Q: What does HSE06 give for Li2BaSiSe4 in I-42m?
A: The calculated band gap is 2.8 eV.
Experiment gives it a band gap of 2.47 eV (tetragonal).

Task: estimate the HSE06 result for NiSnO3 in R-3.
Answer: calculated band gap 3.4 eV

Q: What does r²SCAN give for MgZrSb2O8 in Immm?
A: The calculated band gap is 2.5 eV.

Task: estimate the HSE06 result for PdSeS in Pca21.
Answer: calculated band gap 0.8 eV
As measured, PdSeS (PdS2 type) has a band gap of 0.65 eV.

Q: What does r²SCAN+rVV10 give for K2ThCl6 in Pbcn?
A: The calculated band gap is 4.2 eV.

Q: What does HSE06+D3 give for Rb2Na2Sn2Sb2BrCl in P-3m1?
A: The calculated band gap is 1.7 eV.

Task: estimate the DD-RSH-CAM with spin-orbit coupling result for CaMgSi2As4 in I-4.
Answer: calculated band gap 1.4 eV

Task: estimate the HSE06 result for orthorhombic perovskite SrSnO3 in Pnma.
Answer: calculated band gap 3.5 eV
In the lab, it shows an optical gap of 4.06 eV (perovskite).

Q: What does HSE06 give for Y2AlTeSeBr3Cl2 in C2?
A: The calculated band gap is 3.6 eV.

Task: estimate the G0W0 with spin-orbit coupling result for K2Se5 in P212121.
Answer: calculated band gap 1.8 eV

Q: What does PBEsol give for NiAs-type MgTe in P63/mmc?
A: The calculated band gap is 0.8 eV.
Experiment gives MgTe (zincblende, F-43m) a band gap of 3.4 eV (direct, low temperature).

Q: What does r²SCAN give for MoOF4 in I4?
A: The calculated band gap is 4.3 eV.

Task: estimate the HSE06 result for monazite-type CaSO4.
Answer: calculated band gap 7.9 eV

Task: estimate the HSE06 result for Cs28HgZn7P14 in R-3.
Answer: calculated band gap 1.5 eV

Q: What does HSE06 give for Ca2Zr3O8 in C2/m?
A: The calculated band gap is 5.4 eV.

Task: estimate the r²SCAN+rVV10 result for Bi4PtTe3 in R3m.
Answer: calculated band gap 0.0 eV

Task: estimate the PBEsol result for LiCu2Si in Fm-3m.
Answer: calculated band gap 0.0 eV

Q: What does DD-r²SCANH with spin-orbit coupling give for CsAlSeS in P21/c?
A: The calculated band gap is 5.4 eV.

Q: What does HSE06 give for RbNa2CoV2O8 in P-3m1?
A: The calculated band gap is 3.9 eV.

Task: estimate the r²SCAN result for Mn5Ni2Bi4 in F-43m.
Answer: calculated band gap 0.0 eV

Q: What does HSE06 give for TiSi2N4 in P63/mmc?
A: The calculated band gap is 2.7 eV.

Q: What does an optimally tuned hybrid with spin-orbit coupling give for Be5Te4S in C2?
A: The calculated band gap is 2.9 eV.

Task: estimate the r²SCAN+U result for K2Ti4O9 in C2/m.
Answer: calculated band gap 3.7 eV
In the lab, K2Ti4O9 (C2/m) shows a band gap of 3.54 eV (optical absorption edge).

Q: What does HSE06+D3 give for Si(SeO3)2 in P42/m?
A: The calculated band gap is 5.4 eV.